DFT results

orthorhombic Mg7S6Se (space group Imm2) was studied in LDA, where its computed energy band gap equals 2.62 eV.
As measured, GeS0.25Se0.75 (alloy, Pnma) has a band gap of 1.27 eV (nanostructure, diffuse reflectance). monoclinic Ge4SSe3 (space group Pm) (+2% biaxial strain in (001), no Poisson relaxation) was studied in HSE06@PBE, where its computed energy band gap equals 1.59 eV.
In experiments on SiC (R3m), the band gap is 3.0 eV (15R, indirect). Within HSE06, 15R-silicon carbide (space group R3m) is found to have a computed energy band gap of 2.88 eV.
Within PBE, rhombohedral Ti2Zr2HfN5 (space group R3m) (ε_biax = -0.75% in the (0001) plane) is found to have a computed energy band gap of 0.00 eV.
Within GW (G0W0 from PBE), trigonal LuYO3 (space group P3m1) (constrained to the LaLuO3 lattice) (remark: doubtful) is found to have a computed energy band gap of 4.97 eV.
Within r2SCAN, tetragonal TlCr2 (space group I4/mmm) (+0.5% [001] uniaxial strain) is found to have a computed energy band gap of 0.00 eV.
Within HSEsol, monoclinic Mo2W2SeS7 (space group Cm) is found to have a computed energy band gap of 1.26 eV.
Within PBEsol, cubic PbBa3S4 (space group Pm-3m) is found to have a computed energy band gap of 1.63 eV.